{"compound": "Hf₄WN₄", "space_group": "I4/m, #87", "method": "MACE-MPA-0 (machine-learned potential)", "formation energy [eV/atom]": -1.41}
{"compound": "Sc₂SSe₂", "space_group": "Immm, #71", "method": "r2SCAN", "CBM effective mass [m_e]": 0.46}
{"compound": "calcium thiosilicate", "space_group": "P2₁/m, #11", "method": "HSE06", "ρ_calc [g cm⁻³]": 2.505, "average nearest-neighbor distance [angstrom]": 2.316, "lattice parameter a [angstrom]": 6.449, "lattice parameter b [angstrom]": 6.601, "c lattice constant [angstrom]": 7.727, "β angle of the conventional unit cell [deg]": 107.6}
{"compound": "Cd₃HgS₂Te₂", "space_group": "R3m, #160", "method": "PBEsol", "calculated E_gap [eV]": 0.00}
{"compound": "Fe3Co6Ni2Pd4", "space_group": "P1", "method": "EAM (force field)", "mean atomic volume [A^3/atom]": 12.4}
{"compound": "TiIrCu4", "space_group": "F-43m", "system": "+2.4% biaxial strain in the (001) plane", "method": "HISS", "electronic density of states near the Fermi level (within about 0.2 eV) [states/eV per atom]": 0.622, "energy relative to the unstrained structure [meV per atom]": 13.03, "average of the two in-plane principal stresses (tension taken as positive) [GPa]": 6.730}
{"compound": "WSBr4", "space_group": "P-1", "system": "on the lattice of WSCl4", "method": "rev-vdW-DF2", "optical absorption threshold at 10 per micron [eV]": 1.272, "R at 589 nm [%]": 34.35, "589 nm refractive index": 3.162, "imaginary refractive index (589 nm)": 1.395, "193 nm refractive index": 1.723, "imaginary refractive index (193 nm)": 1.107}
{"compound": "Rh7Au2", "space_group": "P-31m", "method": "PBEsol+DMFT", "calculated E_gap [eV]": 0.00}
{"compound": "VOCl", "system": "sheet, +1.2% biaxial strain in its plane", "method": "PBEsol", "net magnetization [μB/atom]": 0.67}
{"compound": "Ag₂InGaS₄", "space_group": "P3̄m1, #164", "method": "r2SCAN", "G_VRH [GPa]": 13.38, "Young's modulus (Voigt–Reuss–Hill average) [GPa]": 37.63, "c11 [GPa]": 86.14, "c12 [GPa]": 40.28, "c13 [GPa]": 40.79}
{"compound": "Zr₂TiS₂Se₄", "space_group": "P3m1, #156", "system": "ε_biax = +2% in the (0001) plane", "method": "rVV10", "mean atomic volume [A^3/atom]": 24.6}
{"compound": "Ag3BiSe4", "space_group": "Amm2", "method": "HSE06", "remark": "doubtful: it includes the strain energy of another functional's geometry", "energy relative to the I4̄2m ordering [meV per atom]": 31.34}
{"compound": "CsCaBiBr6", "space_group": "P-31c", "method": "WC", "remark": "doubtful: it includes the strain energy of another functional's geometry", "formation energy [eV/atom]": -1.68}
{"compound": "Fe₂MnNi", "space_group": "Fm3̄m, #225", "system": "keeping the Fe₂MnPt lattice", "method": "revTPSS", "net magnetization [μB/atom]": 2.45}
{"compound": "tetragonal tungsten trioxide", "space_group": "P4/ncc, #130", "method": "PBEsol", "remark": "doubtful: the cell's symmetry or starting geometry may have kept it from a lower structure", "mean atomic volume [A^3/atom]": 13.9, "experimental value": "volume 13.74 Å³/atom (diffraction)"}
{"compound": "ScWCr", "space_group": "Imma, #74", "method": "PBEsol", "remark": "doubtful", "average nearest-neighbor distance [angstrom]": 2.702, "c lattice constant [angstrom]": 7.221}
{"compound": "Ba2Cu3O5", "space_group": "Immm", "method": "AM05", "remark": "doubtful: it includes the strain energy of another functional's geometry", "formation energy [eV/atom]": -1.45}
{"compound": "BaTeF6", "space_group": "C2", "method": "PBEsol", "median photon energy hν for optical transitions [eV]": 9.941}
{"compound": "CN₂OSe₂", "space_group": "P2₁2₁2₁, #19", "system": "external pressure of 2 GPa", "method": "rev-vdW-DF2", "mean atomic volume [A^3/atom]": 16.0}
{"compound": "TaNb2N3", "space_group": "R32", "method": "PBEsol", "c44 [GPa]": 240.9, "Poisson's ratio (Voigt–Reuss–Hill average)": 0.221, "longitudinal wave speed c_L in a polycrystal [km s⁻¹]": 7.896, "shear sound speed (polycrystalline) [km s⁻¹]": 4.726, "θ_D from elastic constants [K]": 707.7}
{"compound": "Ru₅NiSi₆", "space_group": "C2/m, #12", "system": "-1% uniaxial strain parallel to [010]", "method": "r2SCAN", "electronic density of states near the Fermi level (within about 0.4 eV) [states/eV per atom]": 0.415, "energy relative to the unstrained structure [meV per atom]": 0.838, "tension-positive uniaxial stress [GPa]": -2.042}
{"compound": "ScInAlN₃", "space_group": "P3m1, #156", "system": "+1.2% uniaxial strain parallel to [0001]", "method": "LAK", "CBM effective mass [m_e]": 0.34}
{"compound": "Zr₂Ti₄GeAs₂", "space_group": "Amm2, #38", "system": "external pressure of 4.5 GPa", "method": "r2SCAN", "lattice parameter a [angstrom]": 3.643, "lattice parameter b [angstrom]": 12.20, "c lattice constant [angstrom]": 6.964, "ρ_calc [g cm⁻³]": 6.401, "average nearest-neighbor distance [angstrom]": 2.623, "shortest bond length from Ti to its first coordination sphere [angstrom]": 2.481}
{"compound": "WMoIrCu", "space_group": "Pmm2, #25", "system": "external pressure of 10 GPa", "method": "r2SCAN", "lattice parameter a [angstrom]": 2.700, "lattice parameter b [angstrom]": 4.331, "c lattice constant [angstrom]": 4.754, "ρ_calc [g cm⁻³]": 16.00, "average nearest-neighbor distance [angstrom]": 2.663, "shortest bond length from Ir to its first coordination sphere [angstrom]": 2.650}